Simulation summary

| Compound | Space group | Case | measured | Method | Remark | Largest local spin magnetic moment μ_spin [Bohr magnetons] |
|---|---|---|---|---|---|---|
| lithium niobate-type zinc metagermanate | - | Re at the Ge position (Re_{Ge}), 1 in every 8 substituted | - | LDA | doubtful: differences from other cells or methods may come from unequal k-meshes, smearings or other settings | 2.003 |
| rutile NiF2 | P42/mnm | - | ordered moment 2 μB (rutile, for Ni) | r2SCAN+rVV10 | - | 1.738 |
| K2NaCrH6 | Fm-3m | neutral Cr interstitial, 30-atom cell | - | HSE | - | 4.108 |
| MnCuO2 | I4_122, tetragonal | - | MnCuO2 (triclinic low-temperature crednerite (C-1 setting), P-1): ordered moment 3.03 μB (for Mn, 4 K, neutron powder diffraction) | r²SCAN | - | 3.227 |
| HCoOCl | P6_3mc, hexagonal | (11-20) slab, film thickness 4.9 Å | - | HSE | - | 2.606 |
| FrRbMnF6 | F-43m, cubic | (110) slab, film thickness 6.3 Å | - | HSE | - | 2.655 |
| MgMnBi2S4Br2 | C2/m, monoclinic | - | - | GGA-PBEsol | not the ground state | 4.231 |
| SrFe2O6 | P-31m, trigonal | - | - | r2SCAN0 | - | 3.034 |